Calculated properties

CaTiPt (P4/nmm) | r²SCAN | volume: 22.7 Å^3/atom
CsHoW2O8 (P-3m1) | r²SCAN | volume: 21.4 Å^3/atom
MoTiHfO<sub>6</sub> (#102) | r²SCAN+U | volume: 11.5 Å^3/atom
MoTi<sub>4</sub>C<sub>5</sub> (#166) | r²SCAN | volume: 10.2 Å^3/atom
Au<sub>4</sub>CuMn (#12) | r²SCAN | volume: 16.2 Å^3/atom
Li2DyTmSe4 (P2/m) | r²SCAN | volume: 22.8 Å^3/atom
NaAgTcF6 (P-31c) | r²SCAN | volume: 14.8 Å^3/atom
BiFe6O2(PO4)6 (Pm) | r²SCAN+U | volume: 12.4 Å^3/atom
Sr3La2UN6 (C2/m) | r²SCAN | volume: 17.7 Å^3/atom
C<sub>3</sub>H<sub>9</sub>NOSi (#14) | r²SCAN+rVV10 | volume: 9.3 Å^3/atom [observed: volume = 10.21 Å³/atom (293 K, diffraction)]
IrInO<sub>4</sub> (#13) | r²SCAN | volume: 11.8 Å^3/atom
CsK2Mn3(P2O7)2Cl (P2/c) | r²SCAN+U | volume: 15.3 Å^3/atom [observed: volume = 15.28 Å³/atom (293 K, diffraction)]
BaSbO2F (Cmcm) | r²SCAN | volume: 18.6 Å^3/atom
Bi<sub>3</sub>LaO<sub>4</sub>Br<sub>4</sub> (#38) | r²SCAN+rVV10 | volume: 21.0 Å^3/atom
Sn<sub>2</sub>Ni<sub>4</sub>Sr (#140) | r²SCAN | volume: 16.9 Å^3/atom
C<sub>16</sub>H<sub>14</sub>Ag<sub>2</sub>CuN<sub>6</sub> (#15) | r²SCAN+rVV10 | volume: 11.5 Å^3/atom
CaRbI<sub>3</sub> (#63) | r²SCAN+rVV10 | volume: 40.9 Å^3/atom
Bi<sub>7</sub>La<sub>3</sub> (#65) | r²SCAN+rVV10 | volume: 31.4 Å^3/atom
RaAcAgS3 (C2/m) | r²SCAN+rVV10 | volume: 28.6 Å^3/atom
MoPbCl<sub>6</sub> (#15) | r²SCAN+U+rVV10 | volume: 25.6 Å^3/atom
MgHg4Se5 (P3m1) | r²SCAN+rVV10 | volume: 28.4 Å^3/atom
Rh<sub>2</sub>HfMg (#123) | r²SCAN | volume: 16.0 Å^3/atom
C30H22N2S6 (P-1) | r²SCAN+rVV10 | volume: 10.3 Å^3/atom
GeAs2O7 (P-1) | r²SCAN | volume: 13.0 Å^3/atom
In<sub>2</sub>Ag<sub>3</sub>Mg<sub>3</sub> (#59) | r²SCAN | volume: 19.5 Å^3/atom
Al<sub>2</sub>SrS<sub>4</sub> (#97) | r²SCAN | volume: 23.6 Å^3/atom
CsK2TiBr6 (P1) | r²SCAN+U+rVV10 | volume: 37.7 Å^3/atom
Li2Fe3(P2O7)2 (P21/c) | r²SCAN+U | volume: 11.2 Å^3/atom
HgP (#166) | r²SCAN+rVV10 | volume: 23.0 Å^3/atom
VCrIrPt (Pmmm) | r²SCAN | volume: 13.9 Å^3/atom
AcNBr (#12) | r²SCAN+rVV10 | volume: 25.5 Å^3/atom
IrRa<sub>5</sub>Br<sub>5</sub> (#12) | r²SCAN+rVV10 | volume: 44.0 Å^3/atom